* Al₃AsSe₃ (Cm): Boltzmann equation in r2SCAN coherence fraction κ_C/(κ_P + κ_C) at room temperature from r2SCAN BTE calculations 0.45 %, κ_L anisotropy (max/min) at room temperature from the r²SCAN phonon BTE 2.30, lattice thermal conductivity along the least conductive direction at room temperature (BTE, r2SCAN) 7.49 W/(m·K), mean phonon Γ/ω at room temperature (r2SCAN BTE) 0.68 %, r2SCAN BTE lattice thermal conductivity at room temperature, averaged over x, y and z 11.47 W/(m·K), average lattice thermal conductivity at room temperature for a grain size of 20 nm (r2SCAN) 3.19 W/(m·K)
* ordered Cd₀.₈Zn₀.₂Se (R3m): Boltzmann equation in r2SCAN coherence fraction κ_C/(κ_P + κ_C) at room temperature from r2SCAN BTE calculations 2.77 %, κ_L anisotropy (max/min) at room temperature from the r²SCAN phonon BTE 1.00, lattice thermal conductivity along the least conductive direction at room temperature (BTE, r2SCAN) 4.51 W/(m·K), mean phonon Γ/ω at room temperature (r2SCAN BTE) 2.54 %, r2SCAN BTE lattice thermal conductivity at room temperature, averaged over x, y and z 4.51 W/(m·K)
* Tm2AlS (Cmcm): Boltzmann equation in r2SCAN coherence fraction κ_C/(κ_P + κ_C) at room temperature from r2SCAN BTE calculations 1.15 %, mean phonon Γ/ω at room temperature (r2SCAN BTE) 1.24 %
* Ba₂ZnS₃ (Pnma): Boltzmann equation in r2SCAN coherence fraction κ_C/(κ_P + κ_C) at room temperature from r2SCAN BTE calculations 9.00 %, κ_L anisotropy (max/min) at room temperature from the r²SCAN phonon BTE 1.38, lattice thermal conductivity along the least conductive direction at room temperature (BTE, r2SCAN) 1.55 W/(m·K), mean phonon Γ/ω at room temperature (r2SCAN BTE) 2.50 %, orientationally averaged κ_lat at room temperature from r2SCAN 1.9 W/(m·K)
* Lu₂SiO₅ (LSO) (P2₁/c): Boltzmann equation in r2SCAN coherence fraction κ_C/(κ_P + κ_C) at room temperature from r2SCAN BTE calculations 10.42 %, κ_L anisotropy (max/min) at room temperature from the r²SCAN phonon BTE 1.73, lattice thermal conductivity along the least conductive direction at room temperature (BTE, r2SCAN) 2.72 W/(m·K), mean phonon Γ/ω at room temperature (r2SCAN BTE) 1.97 %, orientationally averaged κ_lat at room temperature from r2SCAN 3.78 W/(m·K) [lab value: Lu2SiO5 (monoclinic C, C2/c): thermal conductivity 5.3 W/(m K) (single crystal)]
* K₂Ti₄O₉ (potassium tetratitanate) (C2/m): Boltzmann equation in r2SCAN coherence fraction κ_C/(κ_P + κ_C) at room temperature from r2SCAN BTE calculations 24.67 %, κ_L anisotropy (max/min) at room temperature from the r²SCAN phonon BTE 3.69, lowest directional κ_L at room temperature (r2SCAN) 1.13 W/(m·K), mean phonon Γ/ω at room temperature (r2SCAN BTE) 2.90 %, r2SCAN BTE lattice thermal conductivity at room temperature, averaged over x, y and z 2.50 W/(m·K)
* K₂Pb₂O₃ (I2₁3): Boltzmann equation in r2SCAN coherence fraction κ_C/(κ_P + κ_C) at room temperature from r2SCAN BTE calculations 20.60 %, κ_L anisotropy (max/min) at room temperature from the r²SCAN phonon BTE 1.00, lattice thermal conductivity along the least conductive direction at room temperature (BTE, r2SCAN) 1.12 W/(m·K), mean phonon Γ/ω at room temperature (r2SCAN BTE) 5.87 %, orientationally averaged κ_lat at room temperature from r2SCAN 1.12 W/(m·K)
* CuGeAsTe (R3m): Boltzmann equation in r2SCAN coherence fraction κ_C/(κ_P + κ_C) at room temperature from r2SCAN BTE calculations 0.00 %, mean fractional phonon linewidth ⟨Γ/ω⟩ at room temperature from r²SCAN 0.8 %
* FeAl₂S₄ (iron thioaluminate) (P3̄m1): Boltzmann equation in r2SCAN+rVV10 coherence fraction κ_C/(κ_P + κ_C) at room temperature from r2SCAN BTE calculations 1.64 %, r2SCAN+vdW average phonon linewidth-to-frequency ratio at room temperature 2.6 %
* SmMoO4Cl (C2/m): Boltzmann equation in r2SCAN coherence fraction κ_C/(κ_P + κ_C) at room temperature from r2SCAN BTE calculations 16.49 %, κ_L anisotropy (max/min) at room temperature from the r²SCAN phonon BTE 1.22, lattice thermal conductivity along the least conductive direction at room temperature (BTE, r2SCAN) 1.72 W/(m·K), mean fractional phonon linewidth ⟨Γ/ω⟩ at room temperature from r²SCAN 4.3 %, orientationally averaged κ_lat at room temperature from r2SCAN 1.85 W/(m·K)
* B₆P (boron subphosphide) (R3̄m): Boltzmann equation in r2SCAN coherence fraction κ_C/(κ_P + κ_C) at room temperature from r2SCAN BTE calculations 0.12 %, κ_L anisotropy (max/min) at room temperature from the r²SCAN phonon BTE 1.11, lattice thermal conductivity along the least conductive direction at room temperature (BTE, r2SCAN) 188.66 W/(m·K), mean phonon Γ/ω at room temperature (r2SCAN BTE) 0.14 %, orientationally averaged κ_lat at room temperature from r2SCAN 202.42 W/(m·K) [lab value: thermal conductivity 0.38 W/(cm K), or 38 W/(m K) (polycrystal, 298 K, impure oligocrystalline sample)]
* Mg2AsN3 (Cmc21): Boltzmann equation in r2SCAN coherence fraction κ_C/(κ_P + κ_C) at room temperature from r2SCAN BTE calculations 0.62 %, κ_L anisotropy (max/min) at room temperature from the r²SCAN phonon BTE 1.24, lattice thermal conductivity along the least conductive direction at room temperature (BTE, r2SCAN) 39.56 W/(m·K), mean phonon Γ/ω at room temperature (r2SCAN BTE) 0.62 %, orientationally averaged κ_lat at room temperature from r2SCAN 43.26 W/(m·K)
* α-GeSe (Pnma): Boltzmann equation in r2SCAN+rVV10 coherence fraction κ_C/(κ_P + κ_C) at room temperature from r2SCAN BTE calculations 3.00 %, κ_L anisotropy (max/min) at room temperature from the r²SCAN phonon BTE 6.43, lattice thermal conductivity along the least conductive direction at room temperature (BTE, r2SCAN) 1.40 W/(m·K), mean phonon Γ/ω at room temperature (r2SCAN BTE) 1.00 %, r2SCAN BTE lattice thermal conductivity at room temperature, averaged over x, y and z 4.68 W/(m·K) [lab value: thermal conductivity 1.8 W/(m K) (polycrystal, 300 K)]
* CaAl₂P₂ (P6₃/mmc): Boltzmann equation in r2SCAN coherence fraction κ_C/(κ_P + κ_C) at room temperature from r2SCAN BTE calculations 1.38 %, κ_L anisotropy (max/min) at room temperature from the r²SCAN phonon BTE 1.55, lattice thermal conductivity along the least conductive direction at room temperature (BTE, r2SCAN) 11.94 W/(m·K), mean phonon Γ/ω at room temperature (r2SCAN BTE) 0.65 %, r2SCAN BTE lattice thermal conductivity at room temperature, averaged over x, y and z 16.30 W/(m·K), average lattice thermal conductivity at room temperature for a grain size of 20 nm (r2SCAN) 5.83 W/(m·K)
* KInTe₂ (I4/mcm): Boltzmann equation in r2SCAN+rVV10 coherence fraction κ_C/(κ_P + κ_C) at room temperature from r2SCAN BTE calculations 3.36 %, κ_L anisotropy (max/min) at room temperature from the r²SCAN phonon BTE 2.82, lattice thermal conductivity along the least conductive direction at room temperature (BTE, r2SCAN) 1.10 W/(m·K), mean phonon Γ/ω at room temperature (r2SCAN BTE) 2.38 %, direction-averaged lattice thermal conductivity κ_L at room temperature from dispersion-corrected r2SCAN 1.76 W/(m·K)
* Zn₃TeSe₂ (Cc): Boltzmann equation in r2SCAN+rVV10 coherence fraction κ_C/(κ_P + κ_C) at room temperature from r2SCAN BTE calculations 1.73 %, κ_lat anisotropy (most conductive over least conductive direction) at room temperature in r2SCAN with a dispersion correction 1.15, lowest directional κ_L at room temperature (r2SCAN+vdW) 10.34 W/(m·K), r2SCAN+vdW average phonon linewidth-to-frequency ratio at room temperature 1.0 %, r2SCAN BTE lattice thermal conductivity at room temperature, averaged over x, y and z 11.22 W/(m·K)